Computed values

Formula  Space group  Case  Theory  Result  observed
(211)-oriented B2 VTc surface  -  -  DFT-PBE  workfunction 4.05 eV  -
(100)-oriented EuRh3B surface  Pm-3m  -  RPBE  adsorption energy of atomic nitrogen at the GGA-RPBE level -0.07 eV; adsorption energy of atomic oxygen at the GGA-RPBE level -0.62 eV; DFT-RPBE ΔΔE_ads(N − O) 0.55 eV  -
CsMgPO4·6H2O  F-43m  -  DFT-r2SCAN  ΔHf -1.53 eV/atom  -
zircon-type HfSiO4  -  -  DFT-HSE06  calculated minimum direct band gap 7.63 eV  -
Ca2(PF6)2ClF  P-1  site: Ca2  PBEsol ΔSCF, scaled to measurement  first 4f-to-5d absorption energy E_abs of Ce(III) 4.66 eV; photon energy of Ce(III) 5d-4f luminescence 4.26 eV  -
RaBaCu4O4  I-4m2  -  DFT-HSE06  calculated minimum direct band gap 2.57 eV  -
BaLuInO4  Pnma  -  r2SCAN+rVV10  calculated band gap 3.46 eV  -
(010)-oriented LaCoSi2 surface  Cmcm  -  DFT-r2SCAN  workfunction 4.13 eV  -
rock-salt MgS  Fm-3m  -  DFT-HSE06  calculated band gap 3.82 eV  -
Li2AuSn  F-43m  -  DFT-PBE  mass density 7.83 g cm⁻³; energy relative to the most stable decomposition products -59 meV per atom; cohesive energy 2.89 eV/atom; D(EF) 0.26 per eV per atom  -
KTaO3  Pm-3m  -  DFT-r2SCAN  ΔHf -2.93 eV/atom  formation enthalpy -1408 kJ/mol (perovskite, powder, calorimetry)
TaNbV2O10  P21/c  H in an interstitial position  the study of a defect (r2SCAN+rVV10, against HSE06's band edges)  defect formation energy of the +1 hydrogen interstitial at the valence band edge with respect to gaseous H2 -2.79 eV  -